First-principles data

cubic Ni4PdPt (F-43m, no. 216) (on the lattice of MnPdNi4) was studied in DFT (r2SCAN), where its minimum optical phonon frequency ω_min at the Γ point (imaginary modes negative) equals 13.34 cm^-1.

Within HISS+SOC, CdHg3ZnS5 (R3m) is found to have a computed minimum vertical band gap of 1.290 eV.

L12 Pd3V (+1.6% biaxial strain in the (111) plane) was studied in r²SCAN+rVV10 (remark: not the ground state), where its D(E) averaged from about 0.2 eV below to about 0.2 eV above E_F equals 1.228 states/eV per atom, its mean Fermi velocity ⟨v_F⟩ equals 2.369 10⁵ m/s, its spin polarization near E_F equals 77.79 % and its max. atomic spin moment m_s equals 1.682 Bohr magnetons.

Within DFT (PBEsol), LaOBr (P4/nmm) (at 0.5 GPa) is found to have a volume of 21 Å^3/atom. Measurements on LaOBr (P4/nmm) at ambient pressure find a volume of 21.31 Å³/atom (diffraction).